First-principles data

zirconium niobium vanadium nitride (ZrNb₂VN₄) (P2/m, #10), magnetic ordering: ferromagnetic
functional: DFT-HSE06
net spin moment: 0.1 μB per atom

CoAgCu₃ intermetallic (R3m, #160), biaxial ε_∥ = -3%, (0001) plane
functional: DFT-PBEsol
net spin moment: 0.3 μB per atom

FeCo₁₀Ni intermetallic (Pmm2, #25), at 10 GPa
functional: DFT-r2SCAN
net spin moment: 1.7 μB per atom

CoNiAl2 (Fm-3m), on the lattice of NiAgAl2
functional: DFT-HSE06
net spin moment: 0.4 μB per atom

C₁₂H₁₁Cl₃CoN₆ (P1̄, #2), at 1 GPa
functional: PBEsol+SOC
net spin moment: 0.1 μB per atom

L10 FeNi (P4/mmm), +2.4% uniaxial strain along [001], other dimensions held
functional: DFT-PBEsol
net spin moment: 1.6 μB per atom
experiment: unstrained FeNi (alloy, Fm-3m): saturation moment per atom 1.64 μB (magnetic induction)

HfPdMn intermetallic (I4mm, #107)
functional: HISS
net spin moment: 0.0 μB per atom

UPSe (P4/nmm, #129)
functional: DFT-PBEsol
net spin moment: 0.7 μB per atom
experiment: UPSe (I4/mmm): saturation moment per atom 0.3433 μB (5 K, spontaneous moment from easy-axis magnetisation)

Ti₄MnAu₃ intermetallic (P4/mmm, #123)
functional: r2SCAN+rVV10
net spin moment: 0.2 μB per atom

stannite CuMn₂InSe₄
functional: vdW-DF-C09
net spin moment: 0.0 μB per atom

niobium molybdenum titanium oxide (NbMoTi₂O₈) (C222, #21)
functional: DFT (LDA)
net spin moment: 0.2 μB per atom

Fe₄MnRuPt₄Ni₂ (P4mm, #99)
functional: DFT-HSE06
net spin moment: 1.9 μB per atom

Cr₈Co₆PdPt intermetallic (P2/m, #10), in the Ti₈Co₆PdPt lattice
functional: DFT-PBEsol
net spin moment: 1.6 μB per atom

Cu2NiSnO4 (P2/m), spins up-up-down-down
functional: AM05+U
net spin moment: 0.0 μB per atom

Co₉ZnGa₂ intermetallic (P4/mmm, #123)
functional: PBEsol+SOC
net spin moment: 1.0 μB per atom

magnesium vanadium oxide (Mg₄VO₅) (I4/m, #87), ↑↑ spin arrangement
functional: DFT-HSE06
net spin moment: 0.3 μB per atom

CrMoMn2Rh12 (I4/mmm)
functional: DFT-r2SCAN
net spin moment: 0.6 μB per atom

cobalt iron silicide (CoFe₂Si) (Fm3̄m, #225)
functional: DFT-HSE06
net spin moment: 1.8 μB per atom
experiment: saturation moment per atom 1.3 μB (polycrystal, 1.8 K, SQUID saturation magnetization)

RhNi₃Cu₄ intermetallic (I4/mmm, #139)
functional: DFT (LDA)
net spin moment: 0.1 μB per atom

TlAgMnSnCl₆ (R3, #146)
functional: DFT (LDA)
net spin moment: 0.5 μB per atom

sodium barium vanadium fluoride (NaBaVF₆) (P312, #149), biaxial ε_∥ = -1%, (0001) plane
functional: TASK
net spin moment: 0.2 μB per atom

lithium iron chromium fluoride (LiFeCrF₆) (C2/c, #15)
functional: PBE+U
net spin moment: 0.1 μB per atom

corundum-type vanadium trioxide (R3̄c, #167)
functional: optB88-vdW
net spin moment: 0.8 μB per atom

TiTaNiGa₅ intermetallic (P4/mmm, #123)
functional: DFT-r2SCAN
net spin moment: 0.2 μB per atom